GeS (P213) was studied in PBEsol+SOC, where its volume per atom equals 19.0 Å³ per atom. When GeS (Pnma) is measured, the volume is 20.54 Å³/atom (diffraction).

Within vdW-DF3-opt1, TaHf2S2Se4 (P3m1) is found to have a volume per atom of 22.4 Å³ per atom.

Within DFT-r2SCAN, Li2HgBr4 (I-42m) (at 1 GPa) is found to have a volume per atom of 27.4 Å³ per atom.

Within SevenNet-l3i5 (machine-learned potential), ZnScInSSe3 (P1) is found to have a volume per atom of 28.1 Å³ per atom.

Ba4N2Se (Cmcm) was studied in DFT-r2SCAN, where its volume per atom equals 28.7 Å³ per atom.

BN (boron nitride) (F-43m) (uniaxial strain ε = -1.5% along [111]) was studied in DFT (LDA), where its volume per atom equals 5.7 Å³ per atom. In experiments on unstrained BN (F-43m), the volume is 5.91 Å³/atom (diffraction).

Within DFT-PBEsol, In2AlBAs4 (Amm2) (under biaxial strain of +0.75% in the (001) plane) is found to have a volume per atom of 22.9 Å³ per atom.

Within WC, Ga2AsSb (P3m1) (at 4 gigapascals) is found to have a volume per atom of 24.3 Å³ per atom.

Within rVV10, TlHI2 (C2/c) is found to have a volume per atom of 37.0 Å³ per atom.

LuGe2NbO8 (I-4) was studied in PET-MAD-S 1.6+D3(BJ) (machine-learned potential), where its volume per atom equals 10.3 Å³ per atom.

Cu2HgSnS4 (I-42m) (under biaxial strain of +0.75% in the (001) plane) was studied in DFT-r2SCAN, where its volume per atom equals 21.4 Å³ per atom.

Within r2SCAN-L, Ca2PdIn (P4/mmm) is found to have a volume per atom of 25.0 Å³ per atom.